Within PBEsol, the neutral indium vacancy (VIn) in InAlO3 in R3c, No. 161 (40-atom cell) is found to have a computed widest gap near the Fermi level of 2.273 eV and a computed gap between filled and empty levels of 0.000 eV. Within PBEsol, AuAgZn2 in Fm-3m, No. 225 is found to have a volume of 15.2 Å³ per atom. Experimentally, it has a volume of 15.60 Å³/atom (diffraction). Within PBE, Al3GaB2P6 in Pm, No. 6 is found to have a mean distance from Ga to its 4 nearest neighbours of 2.341 Å and a mean distance from Al to its 4 nearest neighbours of 2.346 Å. Within LDA, NbWSe3S in Cm, No. 8 (remark: doubtful) is found to have a density of states within about 0.4 eV of the Fermi level of 0.482 states/eV per atom. A (100)-oriented surface of TiO2(B) (11.8 Å film) was studied in PBEsol, where its ionization potential equals 7.55 eV. Experiment gives TiO2 (phase not stated) an ionisation energy of 7.3 eV. MgZn5O6 in R3, No. 146 was studied in r2SCAN, where its lattice constant a equals 5.620 Å and its lattice constant c equals 15.62 Å. ZrGeSi4N8 in Pm was studied in PBE, where its mean distance from Ge to its 4 nearest neighbours equals 1.842 Å and its mean distance from Zr to its 4 nearest neighbours equals 2.001 Å. Within PBEsol, a (001)-oriented surface of HfMoSi in Pnma, No. 62 (8.1 Å film) is found to have a mean distance to the nearest neighbour of 2.564 Å, a distance between the film's outermost nuclei of 6.454 Å and a shortest distance between two atoms of 2.481 Å. Within SCAN, manganese at a substitutional site (Mn_V) in V in Im-3m, No. 229 (1 in 32) is found to have a density of states within about 0.4 eV of the Fermi level of 1.513 states/eV per atom. Within LDA, Sr3CdGe4Si in Cm, No. 8 is found to have a density of states within about 0.4 eV of the Fermi level of 0.267 states/eV per atom. Within HSE06@PBE, ordered SnS1.75Se0.25 in P3m1, No. 156 is found to have a computed widest gap near the Fermi level of 1.345 eV and a computed gap between filled and empty levels of 1.345 eV. HfMoP2 in Imm2, No. 44 was studied in PBE, where its lattice constant a equals 3.261 Å, its lattice constant b equals 3.423 Å, its lattice constant c equals 11.58 Å, its density equals 8.647 g/cm³, its mean distance to the nearest neighbour equals 2.507 Å and its shortest distance between two atoms equals 2.451 Å. The neutral sulfur vacancy (VS) (site 3 of 3) in W2Mo2S3Se5 in P3m1, No. 156 (36-atom cell, from the pure elements) was studied in PBE (remark: doubtful: it includes the strain energy of another functional's geometry), where its formation energy equals 2.89 eV. Within PBEsol, Ga substituting for Si (site 2 of 2) in GeSi3O8 in P-4 (1 in 6) (remark: doubtful: it includes the strain energy of another functional's geometry) is found to have a substitution energy of 5.42 eV. Within PET-OMAD-S (machine-learned potential), AuCu I is found to have a volume of 14.2 Å³ per atom. In the lab, it shows a volume of 14.39 Å³/atom (diffraction). Within PBE, a (10-10)-oriented surface of CuZn in R-3m, No. 166 (6.0 Å film) is found to have a work function of 4.42 eV.